Calculated properties

When Pt₅AlGe [P4/mmm] (on the lattice of Pt5InGe) is calculated with PET-OMAD-S (machine-learned potential), the bulk modulus is 165 GPa. When PdNi3B2 [Fmm2] (-2% uniaxial strain along [100]) is calculated with r2SCAN, the lattice constant a is 4.303 Å, the lattice constant b is 7.239 Å, the lattice constant c is 7.182 Å, the density is 9.029 g/cm³, the mean distance to the nearest neighbour is 2.143 Å and the shortest distance from Ni to its first shell of neighbours is 2.122 Å. We ran PBEsol on AuZrP2 [P4/nmm] and found that its density of states within about 0.2 eV of the Fermi level is 0.383 states/eV per atom. We ran LDA on Sc₂Ni₆B [Fm3̄m] (+1.6% uniaxial strain along [110]) and found that its density of states within about 0.2 eV of the Fermi level is 0.640 states/eV per atom. When Cs₃KAg₂As₂ [Pm] (on the lattice of Cs3KAg2P2) is calculated with PBEsol, the transverse speed of sound in a polycrystal is 1.336 km/s and the elastic Debye temperature is 140.6 K. We ran rev-vdW-DF2 on SrAg₂SeTe [P3m1] and found that its bulk modulus is 46 GPa. When SbPbF₇ [P1̄] is calculated with HSE06 (remark: doubtful: it includes the strain energy of another functional's geometry), the formation energy is -2.41 eV per atom. We ran r²SCAN+D3(BJ) on C₆H₄ClN₃ [P1̄] (at 0.5 GPa) and found that its lattice constant a is 6.275 Å, its lattice constant b is 6.897 Å, its lattice constant c is 7.863 Å, its density is 1.809 g/cm³, its mean distance to the nearest neighbour is 1.219 Å and its shortest distance from N to its first shell of neighbours is 1.314 Å. Experimentally, C6H4ClN3 (P-1) has a = 6.376, b = 7.08, c = 7.992 Å (single crystal, 100 K, single-crystal diffraction, on the paper's own axes). When ScNi₂Zn [P4/mmm] (on the lattice of TiNi2Zn) is calculated with PET-OMat-S (machine-learned potential), the elastic constant C44 is 83.86 GPa and the Poisson's ratio (Hill average) is 0.364. We ran HSE06 on NbSn4S8Se2 [P3m1] and found that its density of states within about 0.4 eV of the Fermi level is 0.113 states/eV per atom. When TaTi2S2Se4 [Cm] is calculated with r²SCAN+D3(BJ), the formation energy is -1.29 eV per atom. We ran PBEsol on A15 Mo₃Si and found that its bulk modulus is 268 GPa. When Zn₂AlNO₂ [Cmc2₁] is calculated with HSE06, the volume is 11.4 Å³ per atom. When Ti₄RuAl₅ [P4/mmm] is calculated with PBEsol, the density of states within about 0.2 eV of the Fermi level is 0.845 states/eV per atom. We ran HSE06 on MnNi3Co [I4mm] and found that its theoretical band gap is 0.00 eV. We ran WC on In₅BP₃Sb₃ [P3m1] (remark: doubtful: it includes the strain energy of another functional's geometry) and found that its formation energy is 0.05 eV per atom. When CuAgAl2S3Te [P1] (P1 order with 67% unlike pairs) is calculated with r2SCAN, the volume is 21.7 Å³ per atom. When Ca₂IrO₄ [Cmce] (at 8 GPa) is calculated with r2SCAN (remark: doubtful: two programs disagree under PBEsol), the reflectance at 589 nm is 14.12 % and the refractive index at 589 nm is 2.204. When Ag₄CuAl₅ [P4/mmm] (on the lattice of Rh4CuAl5) is calculated with PBEsol, the theoretical band gap is 0.00 eV. We ran r2SCAN on Y₆IrSe₁₂ [R3̄] and found that its volume is 26.2 Å³ per atom. We ran PBEsol on Rh4AuMg3 [P4/mmm] and found that its density of states within about 0.4 eV of the Fermi level is 0.864 states/eV per atom. When Ga2Te5 [C2/m] is calculated with MACE-MPA-0 (machine-learned potential) (remark: doubtful: it relaxed to a cell whose proportions differ from the given one's by over 8%; without LO-TO splitting), the highest zone-center phonon is 126 cm⁻¹. We ran GAM on Mn₄Se₃S [P4̄3m] (remark: not the ground state) and found that its formation energy is -0.64 eV per atom. We ran GAM on LiInGeS₄ [I4̄] and found that its electron effective mass is 0.42 electron masses.